Crystal; Symmetry; Method; Result; measured
MgNiO3; Pnma; r2SCAN+U; "Vzz at the Mg nucleus 1.41 ×10²¹ V/m²; Mg-site field-gradient asymmetry parameter 0.99; Mg quadrupolar coupling constant CQ (absolute value) 6.79 MHz; Mg NQR frequency ν_NQR (highest line) 1.80 MHz; Vzz at the Ni nucleus -2.05 ×10²¹ V/m²; Ni-site field-gradient asymmetry parameter 0.93"; -
rhombohedral Ga6Zn2Cu; R3, no. 146; r2SCAN; "number of 4p electrons per gallium atom in filled states 2.1; band center ε_4p − EF of occupied Ga states -3.76 eV"; -
triclinic FeZnO3; P-1, no. 2; r2SCAN+U; volume per atom 10.1 A^3/atom; -
orthorhombic CeSi; Pnma, no. 62; r2SCAN; net magnetization 0.73 Bohr magnetons per atom; saturation moment per atom = 0.875 μB (orthorhombic FeB-type, single crystal)
triclinic V8O15; P-1, no. 2; r2SCAN+U; "C44 87.5 GPa; C55 108 GPa; C66 115 GPa; C14 -14.3 GPa; C15 18.0 GPa; C16 24.6 GPa"; -
CsAgIrCl6; P312; HSE06; maximum absolute site-projected moment within Ir spheres 0.56 Bohr magnetons; -
BaYbAsCl; R3m; r2SCAN+rVV10; "dNN(Yb–As) 2.88 Å; dNN(Yb–Cl) 3.08 Å; dNN(Ba–As) 3.18 Å"; -
tetragonal In4AgY5; P4/mmm, no. 123; r2SCAN; volume per atom 25.9 A^3/atom; -